Benchmark for Cs2Sb (Pnma)

### Volume
| source | value | notes |
|---|---|---|
| vdW-DF-cx | 46.07 Å³/atom | calculated |
| BEEF-vdW | 52.94 Å³/atom | calculated |
| SCAN | 49.08 Å³/atom | calculated |
| BLYP | 56.44 Å³/atom | calculated |
| r2SCAN-L | 49.47 Å³/atom | calculated |
| GGA-PBEsol | 46.47 Å³/atom | calculated |
| LAK | 51.35 Å³/atom | calculated |
| B3LYP | 54.03 Å³/atom | calculated |
| HSE06 hybrid DFT | 49.93 Å³/atom | calculated |
| DFT-LDA | 43.48 Å³/atom | calculated |
| PBE0 | 49.81 Å³/atom | calculated |
| HSE06+D3 | 44.23 Å³/atom | calculated |
| optB86b-vdW | 46.61 Å³/atom | calculated |
| r2SCAN meta-GGA | 49.53 Å³/atom | calculated |
| measured | 46.27 Å³/atom | diffraction |